First-principles data

With DFT-HSE06, we obtain for Ag₂PdWS₄ (#111) a V/N of 26 Å³ per atom.
With DFT-r2SCAN, we obtain for Y₂Au₆Cd (#139) a mass density of 13.43 g/cm^3, a cohesive energy of 3.95 eV/atom and a DOS at E_F of 0.326 per eV per atom.
With r2SCAN+U, we obtain for Bi₂FeGaO₆ (#7) a shear modulus G of 41 GPa and an elastic modulus (E) of 109 GPa.
Calculations on SrLaNbVO6 (Pc) with r2SCAN+U yield a theoretical Kane energy E_P of the lowest direct interband transition of 0.05 eV, a theoretical blueshift of the optical absorption onset from the electronic band gap of 0.33 eV, a double refraction for 589 nm light of 0.464 and a n(589 nm) of 0.77.
Calculations on the (152) surface of CsNdCuTe3 (Cmcm) with r2SCAN+rVV10 yield a surface energy γ of 0.4 J/m².
Calculations on the (101̄) face of NiPd₃O₈ (#12) (spin polarization neglected) with DFT-r2SCAN yield a surface energy γ of 1.1 J/m².
With r2SCAN's bands fitted to HSE06's (with spin-orbit coupling), we obtain for HfSnSe₃ (#62) (temperature: 600, bands: hse06, carriers: electrons, doping: 19) a HSE06+SOC band gap of the bands used of 1.31 eV.
With DFT-r2SCAN, we obtain for Hf₂NbHgB₄ (#166) a formation energy from the elements of -0.8 eV/atom.
Calculations on KLiSi2 (I41/acd) (temperature: 300) with DFT-r2SCAN yield a largest eigenvalue of κ_lat (r2SCAN, phonon BTE, T = 300 K) of 1.24 W/m-K, a direction-averaged phonon thermal conductivity of the isotopically pure crystal at 300 K from the Boltzmann transport equation with r2SCAN of 1.12 W/m-K, a Γ_4ph/Γ_total of heat-carrying phonons at 300 K (r2SCAN, BTE) of 12.0 %, a Λ at κ_cum/κ_L = 0.5 (r2SCAN phonon BTE, 300 K) of 18.3 nm, a lattice thermal conductivity along the a axis at 300 K from the Boltzmann transport equation with r2SCAN of 1.24 W/m-K and a lattice contribution to the thermal conductivity along b at 300 K (Boltzmann transport, r2SCAN meta-GGA) of 1.24 W/m-K.
Calculations on ScZrPd6 (I4mm) with DFT-r2SCAN yield a mass density of 10.11 g/cm^3, a decomposition energy ΔE_d (compound minus competing phases) of 51 meV/atom, a cohesive energy of 5.12 eV/atom and a DOS at E_F of 0.38 per eV per atom.
When BN (F-43m) is measured, the band gap is 6.4 eV (zincblende, 300 K). When BN (hexagonal (h-BN), P63/mmc) is measured, the smallest direct gap is 6.4 eV (film, 300 K, photocurrent spectroscopy). With QSGW with the vertex, we obtain for c-BN a QP energy gap at the vertex-corrected QSGW level of 6.95 eV and a lowest direct QP bandgap (QSGW incl. vertex correction) of 11.96 eV.
With r2SCAN+rVV10, we obtain for Bi₂GaO₅ (#36) (remark: with spin-orbit coupling) a decomposition energy ΔE_d (compound minus competing phases) of 105 meV/atom.
Measurements on ZrSiO4 (I41/amd) find a thermal conductivity of 0.0401 W/(cm K), or 4.01 W/(m K) (zircon, single crystal, in the basal plane, 318.7 K, natural crystal with some impurity). With DFT-r2SCAN, we obtain for zircon (ZrSiO₄) (temperature: 300, grain: 20) a largest eigenvalue of κ_lat (r2SCAN, phonon BTE, T = 300 K) of 24.15 W/m-K, a direction-averaged phonon thermal conductivity of the isotopically pure crystal at 300 K from the Boltzmann transport equation with r2SCAN of 21.90 W/m-K, a Γ_4ph/Γ_total of heat-carrying phonons at 300 K (r2SCAN, BTE) of 3.8 %, a Λ at κ_cum/κ_L = 0.5 (r2SCAN phonon BTE, 300 K) of 54.3 nm, a lattice thermal conductivity along the a axis at 300 K from the Boltzmann transport equation with r2SCAN of 20.16 W/m-K and a lattice contribution to the thermal conductivity along b at 300 K (Boltzmann transport, r2SCAN meta-GGA) of 20.16 W/m-K.
Calculations on Be₂GaF₇ (#148) with a fit to the RPA's screening (on r2SCAN's bands) yield a screening parameter μ of 1.45 Å⁻¹.
With DFT-r2SCAN, we obtain for SrHgZn₄ (#187) a √⟨v_F²⟩ of 8.31 10⁵ m/s, a plasma frequency along the a axis of 5.24 eV, a plasma energy along the b direction of 5.24 eV and an ω_p,c of 6.43 eV.
With DFT-HSE06, we obtain for NaVMoO₆ (#1) a theoretical VBM–CBM gap of 3.2 eV.